First-principles data

MACE-MPA-0 (machine-learned potential) gives Pt3NiSi4 (space group Pm) a shear modulus (Hill average) of 71.04 GPa and a Young's modulus (Hill average) of 188.2 GPa.
DFT-r2SCAN predicts that PdPt3 (space group Pm-3m) has a shear modulus (Hill average) of 60.19 GPa, a Young's modulus (Hill average) of 167.3 GPa, an energy of mixing from Pt and Pd in the Fm-3m structure of -33.10 meV/atom, a Poisson's ratio (Hill average) of 0.390, a longitudinal speed of sound in a polycrystal of 4.199 km/s and a transverse speed of sound in a polycrystal of 1.785 km/s.
rigid-ion Morse (force field) gives SnTiSiO6 (space group P1) (remark: doubtful: it relaxed to a cell whose proportions differ from the given one's by over 8%) a shear modulus (Hill average) of 12.92 GPa, a Young's modulus (Hill average) of 27.88 GPa, a highest zone-centre vibration of the computed cell of 984.1 cm⁻¹, an energy of mixing from SnSi2O6 and SnTi2O6 in the C2 structure of 9.939 meV/atom, a Poisson's ratio (Hill average) of 0.079 and a longitudinal speed of sound in a polycrystal of 3.006 km/s.
PET-MAD-S 1.6 (machine-learned potential) predicts that Ag5AuInSn (space group I212121) has a shear modulus (Hill average) of 16.75 GPa, a Young's modulus (Hill average) of 46.88 GPa, a highest zone-centre vibration of the computed cell of 145.5 cm⁻¹ and an energy of mixing from Ag6InSn and Au6InSn in the P4/mmm structure of -18.20 meV/atom.
PET-OMAD-S (machine-learned potential) gives ordered K0.75Na0.25InTe2 (space group P422) a shear modulus (Hill average) of 10.11 GPa, a Young's modulus (Hill average) of 25.72 GPa, a highest zone-centre vibration of the computed cell of 187.3 cm⁻¹, an energy of mixing from KInTe2 and NaInTe2 in the I4/mcm structure of 3.094 meV/atom, a Poisson's ratio (Hill average) of 0.271 and a longitudinal speed of sound in a polycrystal of 2.494 km/s.
SevenNet-0 (machine-learned potential) gives ordered Sn0.25Ge0.25Si0.5O2 (space group Pm) a shear modulus (Hill average) of 131.8 GPa, a Young's modulus (Hill average) of 335.3 GPa, a highest zone-centre vibration of the computed cell of 861.1 cm⁻¹, an energy of mixing from SnSiO4 and GeSiO4 in the Pmn21 structure of 12.32 meV/atom, a Poisson's ratio (Hill average) of 0.272 and a longitudinal speed of sound in a polycrystal of 8.790 km/s.
GFN1-xTB (tight binding) predicts that ZrGeSi4N8 (space group Pm) has a shear modulus (Hill average) of 48.79 GPa, a Young's modulus (Hill average) of 129.7 GPa, a highest zone-centre vibration of the computed cell of 996.0 cm⁻¹, a Poisson's ratio (Hill average) of 0.329, a longitudinal speed of sound in a polycrystal of 7.049 km/s and a transverse speed of sound in a polycrystal of 3.561 km/s.
PET-OMat-S (machine-learned potential) gives WCrO6 (space group Imma) (remark: doubtful: it relaxed to a cell whose proportions differ from the given one's by over 8%) a shear modulus (Hill average) of 30.48 GPa, a Young's modulus (Hill average) of 72.04 GPa, a highest zone-centre vibration of the computed cell of 1011 cm⁻¹, a Poisson's ratio (Hill average) of 0.182, a longitudinal speed of sound in a polycrystal of 4.261 km/s and a transverse speed of sound in a polycrystal of 2.657 km/s.
MACE-MPA-0 (machine-learned potential) predicts that ordered Mg0.25Cd0.25Zn0.5S (space group R3m) has a shear modulus (Hill average) of 22.68 GPa, a Young's modulus (Hill average) of 60.36 GPa, an elastic constant C11 of 91.24 GPa, an elastic constant C12 of 46.32 GPa, an elastic constant C13 of 37.16 GPa and an elastic constant C33 of 112.5 GPa.
GFN1-xTB (tight binding) gives SnSi5Ge6 (space group P-4m2) a shear modulus (Hill average) of 34.71 GPa, a Young's modulus (Hill average) of 90.10 GPa, an elastic constant C11 of 127.7 GPa, an elastic constant C12 of 38.66 GPa, an elastic constant C13 of 57.13 GPa and an elastic constant C33 of 106.9 GPa.
SevenNet-0 (machine-learned potential) gives ordered Mg0.5Zn0.5Ga2O4 (space group F-43m) a shear modulus (Hill average) of 64.03 GPa, a Young's modulus (Hill average) of 169.6 GPa, a highest zone-centre vibration of the computed cell of 658.4 cm⁻¹, an energy of mixing from ZnGa2O4 and MgGa2O4 in the Fd-3m structure of -1.778 meV/atom, a Poisson's ratio (Hill average) of 0.324 and a longitudinal speed of sound in a polycrystal of 6.719 km/s.
MACE-MPA-0+D3(BJ) (machine-learned potential) predicts that MgCdAl4O8 (space group F-43m) has a shear modulus (Hill average) of 74.89 GPa, a Young's modulus (Hill average) of 198.2 GPa, an elastic constant C11 of 239.9 GPa, an elastic constant C12 of 160.0 GPa, an elastic constant C44 of 113.9 GPa and a highest zone-centre vibration of the computed cell of 813.9 cm⁻¹.
PET-OMat-S (machine-learned potential) gives beta-Sn3N4 (space group P63/m) a shear modulus (Hill average) of 29.66 GPa, a Young's modulus (Hill average) of 81.61 GPa, an elastic constant C11 of 148.2 GPa, an elastic constant C12 of 99.39 GPa, an elastic constant C13 of 64.47 GPa and an elastic constant C33 of 240.3 GPa. As measured, Sn3N4 (γ, spinel, Fd-3m) has a shear modulus of 64 GPa (nanoindentation).
PET-OMat-S (machine-learned potential) gives YSc2AlN4 (space group Cmmm) a shear modulus (Hill average) of 119.3 GPa, a Young's modulus (Hill average) of 294.9 GPa, a highest zone-centre vibration of the computed cell of 625.5 cm⁻¹, a Poisson's ratio (Hill average) of 0.236, a longitudinal speed of sound in a polycrystal of 8.576 km/s and a transverse speed of sound in a polycrystal of 5.042 km/s.
PET-OMAD-S (machine-learned potential) gives ordered InSb0.125P0.375As0.5 (space group R3m) a shear modulus (Hill average) of 26.13 GPa, a Young's modulus (Hill average) of 67.73 GPa, an elastic constant C11 of 96.50 GPa, an elastic constant C12 of 38.16 GPa, an elastic constant C13 of 31.79 GPa and an elastic constant C33 of 101.5 GPa.
SevenNet-0 (machine-learned potential) predicts that ordered PbSn0.5Si0.5O3 (space group R-3) has a shear modulus (Hill average) of 57.29 GPa, a Young's modulus (Hill average) of 155.1 GPa, a highest zone-centre vibration of the computed cell of 818.5 cm⁻¹, an energy of mixing from PbSnO3 and PbSiO3 in the R3c structure of -26.01 meV/atom, a Poisson's ratio (Hill average) of 0.354 and a longitudinal speed of sound in a polycrystal of 5.284 km/s.
PET-OMat-S (machine-learned potential) predicts that ordered Sn0.5Si0.5C (space group R3m) has a shear modulus (Hill average) of 117.6 GPa, a Young's modulus (Hill average) of 282.1 GPa, an elastic constant C11 of 322.8 GPa, an elastic constant C12 of 75.52 GPa, an elastic constant C13 of 57.74 GPa and an elastic constant C33 of 383.1 GPa.
PET-OMat-S (machine-learned potential) predicts that Ru2Rh4CoPtAl8 (space group I4mm) has a shear modulus (Hill average) of 99.43 GPa, a Young's modulus (Hill average) of 253.5 GPa, a highest zone-centre vibration of the computed cell of 389.2 cm⁻¹, an energy of mixing from RuRh2CoAl4 and RuRh2PtAl4 in the P4mm structure of -1.177 meV/atom, a Poisson's ratio (Hill average) of 0.275 and a longitudinal speed of sound in a polycrystal of 6.185 km/s.
MACE-MPA-0 (machine-learned potential) gives ordered K1.5Na0.5TeO4 (space group P-3m1) a shear modulus (Hill average) of 13.76 GPa, a Young's modulus (Hill average) of 35.54 GPa, an elastic constant C11 of 48.85 GPa, an elastic constant C12 of 19.28 GPa, an elastic constant C13 of 12.38 GPa and an elastic constant C33 of 71.58 GPa.
MACE-MPA-0 (machine-learned potential) gives Na3Cl2Br (space group P-6m2) a shear modulus (Hill average) of 7.72 GPa, a Young's modulus (Hill average) of 20.55 GPa, an elastic constant C11 of 35.71 GPa, an elastic constant C12 of 13.86 GPa, an elastic constant C13 of 6.93 GPa and an elastic constant C33 of 57.43 GPa.
DFT-PBE gives zinc-blende MgO a shear modulus (Hill average) of 47.99 GPa, a Young's modulus (Hill average) of 126.6 GPa, an elastic constant C11 of 144.3 GPa, an elastic constant C12 of 102.2 GPa and an elastic constant C44 of 82.48 GPa. As measured, MgO (Fm-3m) has a Young's modulus of 310 GPa (ceramic, typical value). As measured, MgO (rock salt, Fm-3m) has a shear modulus of 130.3 GPa (single crystal, 300 K, Brillouin light scattering with XRD).
MACE-MPA-0 (machine-learned potential) predicts that Ta3Mo3Al2C4 (space group P3m1) has a shear modulus (Hill average) of 123.0 GPa, a Young's modulus (Hill average) of 306.3 GPa, an elastic constant C11 of 432.7 GPa, an elastic constant C12 of 152.1 GPa, an elastic constant C13 of 128.4 GPa and an elastic constant C33 of 224.5 GPa.
MACE-MPA-0 (machine-learned potential) gives ordered Mg0.5Zn0.5SiO3 (space group Cm) a shear modulus (Hill average) of 45.79 GPa, a Young's modulus (Hill average) of 124.8 GPa and a highest zone-centre vibration of the computed cell of 889.8 cm⁻¹.
PET-OMat-S (machine-learned potential) gives L12 TiNi3 a shear modulus (Hill average) of 92.43 GPa, a Young's modulus (Hill average) of 239.2 GPa, a highest zone-centre vibration of the computed cell of 270.8 cm⁻¹, an energy of mixing from Ti and Ni in the Fm-3m structure of -478.4 meV/atom, a Poisson's ratio (Hill average) of 0.294 and a longitudinal speed of sound in a polycrystal of 6.307 km/s.
PET-OMat-S (machine-learned potential) gives ScMnNi2P2 (space group Pmc21) a shear modulus (Hill average) of 72.28 GPa and a Young's modulus (Hill average) of 181.4 GPa.
PET-MAD-S 1.6 (machine-learned potential) gives W2MoSi5Ge (space group P1) a shear modulus (Hill average) of 145.3 GPa, a Young's modulus (Hill average) of 348.4 GPa, a highest zone-centre vibration of the computed cell of 419.4 cm⁻¹ and an energy of mixing from W2MoSi6 and W2MoGe6 in the C222 structure of 18.47 meV/atom.
PET-OMat-S+D3(BJ) (machine-learned potential) gives CsRb3WSeO6 (space group P3) a shear modulus (Hill average) of 6.71 GPa, a Young's modulus (Hill average) of 18.20 GPa, an elastic constant C11 of 34.93 GPa, an elastic constant C12 of 17.21 GPa, an elastic constant C13 of 15.54 GPa and an elastic constant C33 of 25.57 GPa.
MACE-MPA-0 (machine-learned potential) gives fcc Cu a shear modulus (Hill average) of 45.75 GPa, a Young's modulus (Hill average) of 122.9 GPa, an elastic constant C11 of 157.6 GPa, an elastic constant C12 of 117.4 GPa, an elastic constant C44 of 78.57 GPa and a Poisson's ratio (Hill average) of 0.343. In the lab, Cu (Fm-3m) shows a shear modulus of 48.3 GPa (293 K, 99.9% purity), a Young's modulus of 125 GPa (fcc), a C11 of 170 GPa (fcc, single crystal, 298 K), a C12 of 121 GPa (fcc, single crystal, 298 K), a C44 of 75.4 GPa (cubic, single crystal, 298 K) and a Poisson's ratio of 0.35 (fcc, 293 K).
PET-MAD-S 1.6 (machine-learned potential) gives HgTe (space group F-43m) a shear modulus (Hill average) of 8.10 GPa, a Young's modulus (Hill average) of 22.66 GPa, an elastic constant C11 of 41.89 GPa, an elastic constant C12 of 35.28 GPa, an elastic constant C44 of 14.52 GPa and a Poisson's ratio (Hill average) of 0.399. Measurements on it find a shear modulus of 14.7 GPa, a Young's modulus of 39.4 GPa (290 K, Hill average from single-crystal stiffnesses), a C11 of 53.86 GPa (single crystal, 290 K, ultrasonic), a C12 of 36.76 GPa (single crystal, 290 K, ultrasonic), a C44 of 20.4 GPa (single crystal, 290 K) and a Poisson's ratio of 0.344 (isotropic average of measured elastic constants).
SevenNet-l3i5 (machine-learned potential) predicts that Cs6Cu2SO (space group P-3m1) has a shear modulus (Hill average) of 2.22 GPa, a Young's modulus (Hill average) of 5.66 GPa and a highest zone-centre vibration of the computed cell of 202.4 cm⁻¹.
SevenNet-0 (machine-learned potential) predicts that Hf4Ti3N7 (space group R-3m) has a shear modulus (Hill average) of 108.0 GPa, a Young's modulus (Hill average) of 286.9 GPa, an elastic constant C11 of 414.9 GPa, an elastic constant C12 of 202.9 GPa, an elastic constant C13 of 227.0 GPa and an elastic constant C33 of 363.6 GPa.
PET-OMat-S (machine-learned potential) predicts that CoAg (space group P-6m2) has a shear modulus (Hill average) of 43.21 GPa, a Young's modulus (Hill average) of 116.2 GPa, an elastic constant C11 of 205.7 GPa, an elastic constant C12 of 119.2 GPa, an elastic constant C13 of 69.21 GPa and an elastic constant C33 of 203.1 GPa.